DFT (PBEsol) run on Cu2O(1 1 1) (Pn-3m, No. 224), 7.4 Å film finished: CBM depth below vacuum = 4.31 eV [experiment: Cu2O (cuprite, Pn-3m): electron affinity 3.2 eV]
PBE+D3 run on InAlPAs(11-20) (P3m1, No. 156), 6.1 Å film finished: CBM depth below vacuum = 4.59 eV
DFT (PBE) run on ordered PtSe0.25S1.75, 2D sheet (remark: doubtful) finished: CBM depth below vacuum = 4.70 eV
r2SCAN+D4 run on AsPS3 (P21/c, No. 14), 2D sheet, 4 layers finished: CBM depth below vacuum = 3.88 eV
SCAN run on BiP(11-20) (R3m, No. 160), 12.2 Å film finished: CBM depth below vacuum = 4.39 eV
DFT (PBEsol) run on MgSiO3(1 0 0) (C2/m, No. 12), 20.7 Å film finished: CBM depth below vacuum = 3.24 eV
DFT (PBE) run on BiSbSe3 (Pnma), (100) surface, 11.6 Å film (remark: doubtful: the k-points may have missed a band edge, or a crossing of bands) finished: CBM depth below vacuum = 4.38 eV
HSEsol run on BSb (F-43m), (110) surface, 7.5 Å film finished: CBM depth below vacuum = 4.35 eV
PBE0@PBE run on In3Al2GaSe4Te2, sheet finished: CBM depth below vacuum = 3.47 eV
PBE0@PBE run on LaYO3(11-20) (P3m1, No. 156), 3.8 Å film finished: CBM depth below vacuum = 0.90 eV
HSE06@PBE run on Ta2O5(0 1 0) (Cmmm, No. 65), 19.7 Å film finished: CBM depth below vacuum = 3.98 eV [experiment: Ta2O5 (phase not stated): electron affinity 3.3 eV]
HSEsol run on HgTe(1 1 0) (F-43m, No. 216), 11.5 Å film finished: CBM depth below vacuum = 4.35 eV [experiment: HgTe (F-43m): electron affinity 5.5 eV]